DFT results

formula; space group; functional; shear modulus G [GPa]; elastic modulus [GPa]; lab value
Eu2BeSi3; Fmmm; r2SCAN; 61.7; 144; -
HfAg; P4/nmm; r2SCAN; 54; 143; -
RhPtCu2Zn4; I4/mmm; r2SCAN; 48.7; 133; -
hexagonal Al4SiC4; -; PBE; 123; 297; -
NaB3C; P4/mbm; r2SCAN; 113; 275; -
V2ReOs2Al; P-3m1; r2SCAN; 161; 408; -
trisodium phosphide; Fm-3m; r2SCAN+rVV10; 18; 45; -
Zr3Cd; Pm-3m; r2SCAN; 47; 121; -
scheelite-type SrZnF4; -; r2SCAN+rVV10; 17; 47; -
CsCdAuS2; Cccm; r2SCAN+rVV10; 11; 30; -
TiIrGa; P63/mmc; PBE; 46.6; 129; -
orthorhombic osmium diboride; -; PBE; 169; 430; Young's modulus = 410 GPa (polycrystal, nanoindentation)
LuAuGe; P6_3mc; r2SCAN; 49; 128; -
monoclinic lithium hexachloroindate; -; r2SCAN+rVV10; 17; 42; -
Ba2AlSbO6; Fm-3m; r2SCAN; 103; 256; -
SrCa2Ga6; P6/mmm; r2SCAN; 35; 86; -